DFT results

AlGaSb2 (space group I-42d), (110) surface, 13.0 Å slab by hybrid DFT (HSE06) → IP 5.05 eV
hexagonal B2Hf, Te at the B position, 1/16 substitution by r2SCAN+SOC → substitution energy E_sub 10.28 eV
In5P4As (space group I-4), (100) surface, 18.7 Å film by hybrid DFT (HSE06) → conduction band minimum below the vacuum level 3.40 eV
Au2Sb (space group P63/mmc), Si substituting for Sb, 1 in 8 by DFT (r2SCAN) → a-axis lattice constant 4.069 angstrom, lattice parameter c 8.961 angstrom, mean distance between the dopant and its 6 nearest neighbours 2.596 angstrom, volume change per atom -2.379 %
LaNiO3 (space group R-3c), Rh substituting for Ni, 25% Rh by DFT (r2SCAN) → maximum local spin moment 1.390 μ_B
Li2GeO3 (space group Imm2) by PBEsol+D3 → computed bandgap energy 2.86 eV; vs expt.: Li2GeO3 (Cmc21): optical gap 6.0 eV
EuZnIn (space group Imm2) by PET-OMat-S (machine-learned potential) → formation energy from the elements -0.43 eV/atom
BrCrSe (space group P3m1) by hybrid DFT (HSE06) → computed bandgap energy 1.77 eV